Calculated properties

tetragonal rutile vanadium dioxide, [100] axis strained uniaxially by -2% by PET-OMat-S (machine-learned potential) -> energy relative to the unstrained cell 2.225 meV/atom, uniaxial stress, positive in tension -3.468 GPa
LaTe3, sheet by PBE+D3 -> work function 5.28 eV
Cu6InSn (P4/mmm, #123) by r2SCAN meta-GGA -> density of states within about 0.2 eV of the Fermi level 0.277 states/eV per atom
Ta (tantalum) (Im-3m, #229) by DFT (PBE) -> density of states within about 0.2 eV of the Fermi level 1.275 states/eV per atom, mean Fermi velocity 6.278 10⁵ m/s
CuOsCa2O6 (Fm-3m, #225) by DFT (PBE) -> net magnetic moment 0.26 μB per atom
Ti5Al2C3 MAX phase, [1-100] axis strained uniaxially by +1% by DFT (PBEsol) -> density of states within about 0.2 eV of the Fermi level 0.310 states/eV per atom, energy relative to the unstrained cell 1.230 meV/atom, uniaxial stress, positive in tension 3.158 GPa
TiWN2 (P-6m2, #187) by MACE-MPA-0 (machine-learned potential) -> formation energy -0.92 eV per atom
TiNbCAl (R3m, #160), fixed TiNbCSi cell by MS2 -> calculated band gap 0.00 eV
Pb2Si6CGe7 (P3m1), at 1.5 GPa by r2SCAN meta-GGA -> volume 21.6 Å³ per atom
ordered Sn0.5Ge0.5 (F-43m, #216) by r2SCAN meta-GGA -> transverse speed of sound in a polycrystal 2.561 km/s, elastic Debye temperature 275.6 K
V2O2ClBr, nanosheet, isotropic in-plane strain of +1.6% by MACE-MPA-0 (machine-learned potential) -> energy relative to the unstrained cell 4.902 meV/atom, mean in-plane stress, positive in tension 2.165 N/m
ordered Ga0.5Al0.5P (P3m1, #156), [11-20] axis strained uniaxially by +1.5% by optB88-vdW -> mean electron effective mass 0.41 electron masses
RhCuAl (P3m1, #156) by MACE-MPA-0 (machine-learned potential) -> formation energy -0.29 eV per atom
CuGa2O4 (copper(II) gallate) (Fd-3m, #227), fixed CuRh2O4 cell by DFT (PBEsol) -> density of states within about 0.4 eV of the Fermi level 0.466 states/eV per atom, spin polarisation near the Fermi level -77.08 %, largest spin moment on one atom 0.608 μB
Nb2W3C2N3 (P-6m2, #187), +2% equibiaxial strain in (0001) by WC -> calculated band gap 0.00 eV
HfZrTi2Si8 (C222, #21) by DFT (PBE) -> formation energy -0.52 eV per atom
Sc3In2N5 (I4/mmm), -1% biaxial strain in the (001) plane by PET-OMat-S (machine-learned potential) -> lowest optical phonon at the zone centre (negative if imaginary) 102.8 cm⁻¹
ordered Mg0.5Zn0.5O (P3m1, #156), +0.5% equibiaxial strain in (0001) by HSE06@PBE -> calculated band gap 3.45 eV [experiment: Mg0.5Zn0.5O (alloy): band gap 4.5 eV (film)]
InNbC2 (P63mc) by PET-OMat-S+D3(BJ) (machine-learned potential) -> formation energy 0.60 eV per atom
TaN (tantalum nitride) (I41md, #109), -1% equibiaxial strain in (001) by SevenNet-0+D3(BJ) (machine-learned potential) -> volume 10.6 Å³ per atom [experiment: unstrained TaN (P6/mmm): volume 11.28 Å³/atom (diffraction)]
MoWS4 (P-6m2), +1% biaxial strain in the (0001) plane by GFN1-xTB (tight binding) (remark: doubtful: it relaxed to a cell whose proportions differ from the given one's by over 8%; without LO-TO splitting) -> highest zone-center phonon frequency 438 cm⁻¹
SnTe (tin(II) telluride) (P63/mmc, #194) by HSE06@PBE -> calculated smallest direct gap 0.700 eV [experiment: SnTe (Fm-3m): band gap 0.2 eV]
TiNbRu2 (P4/mmm, #123) by r2SCAN meta-GGA -> density of states within about 0.2 eV of the Fermi level 0.695 states/eV per atom, mean Fermi velocity 3.676 10⁵ m/s
Mg2ZnO3 (C2/m, #12) by DFT (PBEsol) -> lattice constant a 9.930 Å, lattice constant b 2.994 Å, lattice constant c 8.459 Å, density 4.731 g/cm³, mean distance to the nearest neighbour 2.103 Å, β of the conventional cell 115.3 °